Formula, Space group, Case, Functional, Remark, Result, observed
Pd-Au compound Pd5Au, P4/mmm, -, PET-OMat-S (machine-learned potential), without LO-TO splitting, highest-frequency Γ mode without LO–TO splitting 200 cm⁻¹, -
TaNO, C2/m, (001) plane strained biaxially by -1.6%, r2SCAN, -, lattice parameter a 12.85 angstrom; b-axis length 3.795 angstrom; c lattice constant 6.776 angstrom; ρ_calc 8.879 g/cm^3; avg. NN distance rNN 1.930 angstrom; shortest Ta–X distance (X in the first shell) 1.894 angstrom, "TaNO (C2/m): a = 12.931, b = 3.874, c = 6.698 Å (powder X-ray diffraction, on the paper's own axes)"
CrCdAlF6, P312, -, SevenNet-l3i5 (machine-learned potential), doubtful: it relaxed to a cell whose proportions differ from the given one's by over 8%, V/N 13 Å^3/atom, -
ordered NaGaS0.5Se1.5, R3m, -, rVV10, -, V/N 27 Å^3/atom, -
zinc-blende CdTe, F-43m, +3% uniaxial strain along [001], HSE06, -, calculated band gap 1.4 eV, "unstrained CdTe (F-43m): band gap 1.51 eV (single crystal, 300 K, optical absorption)"
Ta8In, I4/mmm, on the lattice of Ta8Al, PBEsol, without LO-TO splitting, highest-frequency Γ mode without LO–TO splitting 194 cm⁻¹, -
La-Pt-Ga compound La2PtGa, Amm2, -, OFR2, -, average DOS within approximately ±0.2 eV of the Fermi level 1.021 states/eV per atom; average band velocity magnitude at EF 2.733 10⁵ m/s, -
CdKSbBrCl5, P1, -, PET-MAD-S 1.6+D3(BJ) (machine-learned potential), -, E_f -1.4 eV atom⁻¹, -
Cu4MnMgSi2S8, Pm, -, HSE06, -, average distance from Mg to its 4 nearest neighbors 2.463 angstrom; average distance from Mn to its 4 nearest neighbors 2.453 angstrom, -
BaHfP2O8, C2/m, -, HSE06+BSE, -, binding energy Eb of the lowest-energy direct exciton 1.358 eV; first bright exciton energy EX 5.705 eV; index of refraction n at a wavelength of 589 nm accounting for electron-hole attraction 1.778, -
TlO3Cl, R3m, -, HSE06+BSE, -, binding energy Eb of the lowest-energy direct exciton 1.088 eV; first bright exciton energy EX 4.952 eV; index of refraction n at a wavelength of 589 nm accounting for electron-hole attraction 2.033, -
Cs2AlF5, P4/mmm, -, PBEsol, without LO-TO splitting, highest-frequency Γ mode without LO–TO splitting 612 cm⁻¹, -
ZrVB4, Immm, -, r2SCAN, -, ρ_calc 5.627 g/cm^3; avg. NN distance rNN 1.982 angstrom; lattice parameter a 3.085 angstrom; b-axis length 5.322 angstrom; c lattice constant 6.664 angstrom; average distance from the Zr site to its 12 nearest neighbors 2.442 angstrom, -
ordered Hg0.25Zn0.5Cd0.25S0.25Se0.75, Cm, -, TASK, -, mh* (harmonic average over directions) 0.331 m0, -
W3SiGe5, C2, -, PET-MAD-S 1.6 (machine-learned potential), -, V/N 15 Å^3/atom, -
Ti-Ni-In compound TiNi6In, P4/mmm, -, PBEsol, -, softest optical mode frequency at q = 0 (negative if unstable) 124.9 cm⁻¹; ρph(300 K) in the ab plane 15.87 μΩ cm; ρph(300 K) along c 21.48 μΩ cm; dimensionless electron–phonon coupling λel-ph 0.108; conduction-electron mean free path at 300 K 12.89 nm, -